1. LaAuZn$_{2}$Si (Imm2), -1.2% uniaxial strain parallel to [100]: r²SCAN cell parameter a 4.215 Å, lattice parameter b 4.297 Å, c 10.63 Å, crystal density 8.534 g/cm³, average nearest-neighbor distance 2.639 Å, shortest Au–neighbor distance in the first coordination shell 2.537 Å
2. HfTi$_{2}$S$_{6}$ (C2/m), lattice parameters set to HfZr$_{2}$S$_{6}$ values: vdW-DF-cx (remark: doubtful) average electron effective mass 1.09 mₑ
3. arsenic telluride (Pnma): CHGNet 0.3.0+D3(BJ) (machine-learned potential) average volume per atom 27.4 A^3/atom; vs experiment: As2Te3 (C2/m): volume = 28.47 Å³/atom (diffraction)
4. carbon diselenide (P4$_{2}$/mnm): HSE06+D3 (remark: doubtful) harmonic mean of the directional hole effective masses 0.936 mₑ
5. BaSr3O8 (Pmm2), +1.12% shear strain between [001] and [100]: GGA-PBEsol threshold energy for strong absorption (10 per micrometer) 5.426 eV, reflectance at 589 nm 8.641 %, RI at 589 nm 1.833, imaginary part of the refractive index at 589 nm 0.000, RI at 193 nm 2.174, imaginary part of the refractive index at 193 nm 0.316
6. Au$_{4}$MnS$_{4}$ (I$\bar{4}$2m): r²SCAN crystal density 8.421 g/cm³, average nearest-neighbor distance 2.475 Å, cell parameter a 5.765 Å, c 11.52 Å, ⟨d⟩ from the S site to its 5 NNs 2.497 Å
7. Tl$_{2}$MnSiSe$_{4}$ (I$\bar{4}$2m): r²SCAN average volume per atom 26.8 A^3/atom
8. CFN (I4mm): LDA (remark: doubtful) harmonic mean of the directional hole effective masses 3.147 mₑ
9. Be$_{2}$Zn$_{3}$Se$_{3}$Te$_{2}$ (R3m): TM calculated E$_{g}$^dir 1.143 eV
10. V$_{2}$Se$_{3}$ (P$\bar{3}$1c), lattice parameters set to Cr$_{2}$Se$_{3}$ values: vdW-DF net magnetization 0.80 μ_B/atom
11. C4H3N3 (Pc), at 6 GPa: HSE06+D3(BJ) wavenumber of the lowest-lying optical phonon at the Brillouin zone centre (negative if imaginary) 86.89 cm⁻¹
12. BaCuGa3 (I4mm): r2SCAN+rVV10 electronic DOS in a window of about ±0.2 eV centered on the Fermi energy 0.390 states/eV per atom
13. BaCoZn$_{3}$ (Pm$\bar{3}$m): SevenNet-l3i5 (machine-learned potential) (remark: without LO-TO splitting) ω$_{max}$(Γ) 306 cm⁻¹
14. Sc2HfZr2Co2 (P1): r²SCAN electronic DOS in a window of about ±0.4 eV centered on the Fermi energy 1.072 states/eV per atom
15. AgNiRhCl$_{6}$ (P$\bar{3}$1m): OFR2 maximum atom-resolved spin moment 1.481 μB
16. C$_{14}$H$_{4}$Br$_{6}$N$_{4}$ (P$\bar{1}$): optPBE-vdW (remark: doubtful) average electron effective mass 4.85 mₑ